DFT results

1. Y3Sb2Se (No. 71): DFT-PBEsol density of states within about 0.2 eV of the Fermi energy 0.298 states/eV per atom, shear modulus (VRH average) 41.94 GPa, E_VRH 105.1 GPa, ν (Hill average) 0.253, longitudinal sound velocity vl (polycrystalline) 4.566 km/s, speed of sound (shear waves, polycrystal) 2.626 km/s
2. RuCoPt2Al6 (No. 156): AM05 atomic volume 15.1 Å³ per atom
3. ordered Ba0.25Sr0.75O2 (No. 25), [001], [100] shear strain component = +3.38%: DFT-HSE06 calculated direct gap Eg,dir 4.581 eV, median energy of optical transitions 11.47 eV
4. UPb (P4/mmm): optB88-vdW net spin moment 1.54 μ_B/atom
5. CeNI, sheet: DFT-r2SCAN in-plane ⟨Y2D⟩ 116.2 N/m
6. ZrCoGa5 (No. 123): DFT-r2SCAN calculated band gap 0.00 eV
7. L10 VRh, at a pressure of 9 GPa: DFT-r2SCAN density of states within about 0.2 eV of the Fermi energy 0.996 states/eV per atom, mean carrier speed at the Fermi energy 4.725 10⁵ m/s
8. In7N2P2Sb3 (No. 160): DFT-PBEsol density of states within about 0.4 eV of the Fermi energy 0.149 states/eV per atom
9. Ba4Hf3O10 (I4/mmm), -1% uniaxial strain along [001]: DFT-r2SCAN atomic volume 15.2 Å³ per atom
10. Si2BGe (C2/m): DFT-PBEsol mean carrier speed at the Fermi energy 8.322 10⁵ m/s
11. TiTaCo3Ir (No. 160): DFT (LDA) density of states within about 0.2 eV of the Fermi energy 1.456 states/eV per atom, spin polarization ratio near the Fermi energy -26.13 %, maximum local spin moment 0.706 μ_B
12. ordered La3In0.5Ga0.5 (No. 187), at a pressure of 2 GPa: DFT-r2SCAN density of states within about 0.2 eV of the Fermi energy 1.132 states/eV per atom
13. AlCo (No. 62): DFT-PBEsol formation energy from the elements -0.38 eV atom⁻¹ [expt.: AlCo (ξ): formation enthalpy = -0.572 eV/atom]
14. potassium cyanamide (K2CN2) (No. 139): DFT-r2SCAN electron effective mass m* 0.69 mₑ
15. SbSeO (No. 139), at the lattice parameters of SbSO: DFT-PBEsol density of states within about 0.2 eV of the Fermi energy 0.134 states/eV per atom
16. Ti3VN4 (No. 65): DFT-PBEsol formation energy from the elements -1.77 eV atom⁻¹
17. PdCu2Al3 (No. 123): EAM (force field) (remark: doubtful: it relaxed to a cell whose proportions differ from the given one's by over 8%) minimum optical phonon frequency ω_min at the Γ point (imaginary modes negative) 90.78 1/cm
18. TiBi (P213), on the lattice of ZrBi: mBEEF density of states within about 0.2 eV of the Fermi energy 0.706 states/eV per atom
19. BaAg2SiSe2Te2 (No. 42), +3% [001] uniaxial strain: DFT-PBEsol elastic strain energy 1.597 meV/atom, uniaxial stress (+ tensile, − compressive) 0.610 GPa
20. TaSn2 (No. 70): DFT-r2SCAN atomic volume 22.4 Å³ per atom [expt.: volume = 22.04 Å³/atom (diffraction)]
21. alpha-calcium fluoride: DFT-HSE06 atomic volume 13.6 Å³ per atom [expt.: volume = 13.50 Å³/atom (100 K, diffraction)]
22. Sc2PSbO8 (No. 65): DFT-PBEsol minimum optical phonon frequency ω_min at the Γ point (imaginary modes negative) 116.2 1/cm
23. Co8InSiAl6 (No. 69): MACE-MPA-0 (machine-learned potential) minimum optical phonon frequency ω_min at the Γ point (imaginary modes negative) 105.5 1/cm
24. RhAsS (No. 31): DFT-r2SCAN formation energy from the elements -0.72 eV atom⁻¹
25. MnBiO3 (No. 221): DFT (LDA) density of states within about 0.2 eV of the Fermi energy 0.321 states/eV per atom, spin polarization ratio near the Fermi energy -34.32 %, maximum local spin moment 3.225 μ_B [expt.: MnBiO3 (monoclinic perovskite, C2): ordered moment = 3.2 μB (for Mn, 20 K, neutron powder diffraction)]
26. SnGeIn2O5 (No. 156): DFT-r2SCAN electron effective mass m* 0.19 mₑ
27. Y2CrPt3Si4 (No. 115): SevenNet-l3i5 (machine-learned potential) compression modulus 144 GPa
28. Zr2SOH2Br2 (Pm), +3.6% shear strain between [100] and [010]: MACE-MPA-0+D3(BJ) (machine-learned potential) elastic strain energy 4.465 meV/atom, shear stress σs 2.341 GPa
29. C6H6O7 (No. 19): TASK calculated direct gap Eg,dir 5.443 eV
30. Co6Al (No. 148), at a pressure of 3 GPa: PBEsol+DMFT largest long-lived d-shell local moment in the paramagnetic state 1.028 μ_B, maximum equal-time d-shell moment 1.654 μ_B, effective mass enhancement 3.272
31. Ge2TeSe (P4/mmm), +1% uniaxial strain along [110]: r2SCAN+rVV10 elastic strain energy 1.224 meV/atom, uniaxial stress (+ tensile, − compressive) 1.725 GPa
32. Ta2Ni3PdAu2 (No. 72), Ibam-ordered, unlike-pair fraction 25%: SevenNet-l3i5 (machine-learned potential) (remark: doubtful: it relaxed to a cell whose proportions differ from the given one's by over 8%) formation energy from the elements -0.26 eV atom⁻¹